Calculated properties

AlInGa2Zn2O8 (space group Pm), -1.5% axial strain along [100] at fixed cross-section / GGA-PBEsol / electron effective mass: 0.23 m_e
3R-WS2 (space group R3m), at 4.5 GPa / GFN1-xTB (tight binding) / volume: 16 Å³/atom [expt.: WS2 (R3m) at ambient pressure: volume = 17.74 Å³/atom (diffraction)]
nickel oxide (NiO), sheet / GGA-PBE / mean distance to the nearest neighbour: 1.919 Å / height between the outermost atoms: 0.000 Å / lattice constant a: 2.714 Å / mean distance from the Ni site to its 4 nearest neighbours: 1.919 Å
SnSi2C3 (space group P3m1) / PET-OMat-S (machine-learned potential) / bulk modulus: 169 GPa
cubic perovskite cesium cadmium fluoride / GGA-PBE / volume: 19 Å³/atom
Ta2AsP (space group Imm2) / GGA-PBE / density: 11.58 g/cm³ / mean distance to the nearest neighbour: 2.572 Å
V4Ni4SnSi3 (space group P-43m) / GGA-PBE / volume: 15 Å³/atom
SnC3O8 (space group C2) / r2SCAN+rVV10 / theoretical band gap: 3.5 eV
lead chloride (PbCl2), sheet / SCAN / ionization potential: 7.6 eV
Hf2ZrMoC4 (space group C2/m), [100], [010] shear strain component = +1.5% / SevenNet-0 (machine-learned potential) / energy relative to the unstrained cell: 1.493 meV/atom / shear stress: 2.634 GPa
InGaAl2O6 (space group R3), -1% equibiaxial strain in (0001) / GGA-PBE / lattice constant a: 5.032 Å / lattice constant c: 13.67 Å / density: 5.559 g/cm³ / mean distance to the nearest neighbour: 1.929 Å / shortest distance from In to its first shell of neighbours: 2.086 Å / longest distance from In to its first shell of neighbours: 2.281 Å
Ga2PSb (space group R3m) / r²SCAN (remark: doubtful) / density of states within about 0.2 eV of the Fermi level: 0.025 states/eV per atom
Fe3AlGe (space group Pm-3m) / LDA / magnetic moment: 1.1 μB/atom
HfSnGe2O8 (space group Cmm2), +2.4% (010) biaxial strain, out-of-plane dimension fixed / mBJ / electron effective mass: 0.33 m_e
MoV3O8 (space group Cm), at a pressure of 6 GPa / SevenNet-0 (machine-learned potential) / volume: 12 Å³/atom
CoNiGe4 (space group R-3m) / r²SCAN / density of states within about 0.2 eV of the Fermi level: 0.287 states/eV per atom